DFT results

We ran r2SCAN+rVV10 on ReC<sub>2</sub>O<sub>2</sub>I<sub>2</sub> [R-3, No. 148] and found that its volume is 24 Å³ per atom. Experimentally, it has a volume of 24.28 Å³/atom (diffraction).